Computed values

## GaIn4As2Sb3 in Cm
r2SCAN results
calculated E_g: 0.00 eV

## LaSrGe4 in #119, (100)-oriented surface, 6.7 Å film
PBEsol results
calculated E_g: 0.00 eV

## Ag2AuSr in #160, (11-20)-oriented surface, 9.3 Å film
r2SCAN results
calculated E_g: 0.00 eV

## Ta5Ru in C2/m, (100) surface, 14.5 Å film
PBEsol results
calculated E_g: 0.00 eV

## Sr3CaAu2O4Cl2 in Pm
HLE17 results
calculated E_g: 4.03 eV

## LiAlSe2 in I-42d, (110) surface, 4.1 Å film
LDA results
calculated E_g: 3.09 eV
lab value: bulk LiAlSe2 (Pna21): band gap = 3.6 eV (powder, optical band gap)

## Zr2PdSe6 in C2/m
PBEsol results
calculated E_g: 0.00 eV

## SnAuPd4 in #12, (110)-oriented surface, 7.1 Å film
HSE06 results
calculated E_g: 0.00 eV

## ordered In0.6Al0.4Sb in #44
HSEsol results
calculated E_g: 0.94 eV

## ZrCaO3 in #161, (11-20)-oriented surface, 5.6 Å film
HSEsol results
calculated E_g: 4.88 eV

## Mo2CoNi2Si4 in P-3m1
HSEsol results
calculated E_g: 0.00 eV

## VSn3Se8 in P-3m1
r2SCAN+D3(BJ) results
calculated E_g: 0.00 eV

## AgNiO2 in C2/m, (100) surface, 15.6 Å film
HSE06 results
calculated E_g: 1.07 eV

## Pb3S2Se in #11, (010)-oriented surface, 6.0 Å film
HSE06 results
calculated E_g: 2.14 eV

## V2NiSe6 in #12
r2SCAN+D3(BJ) results
calculated E_g: 0.00 eV

## Ir3HfCa2 in #194, (10-10)-oriented surface, 14.7 Å film
r2SCAN results
calculated E_g: 0.00 eV

## Zr2Ni2Sn in P42/mnm
r2SCAN results
calculated E_g: 0.00 eV

## Ag2Ba2AsSb in #187, (11-20)-oriented surface, 7.0 Å film
HSE06 results
calculated E_g: 0.59 eV

## AlPd4Sc5 in #123, (110)-oriented surface, 7.0 Å film
HSE06 results
calculated E_g: 0.00 eV

## Sr3CaCu2Sb2 in P-4m2
HSE06 results
calculated E_g: 0.39 eV

## CuNi3 in #166, (11-20)-oriented surface, 4.9 Å film
r2SCAN results
calculated E_g: 0.00 eV

## NbW2Mo in Fm-3m, (110) surface, 11.2 Å film
HSE06 results
calculated E_g: 0.00 eV

## SnZn2SeS3 in #8
HSE06 results
calculated E_g: 2.05 eV

## AlGa2AsTe2S in #8
LC-ωPBE results
calculated E_g: 6.71 eV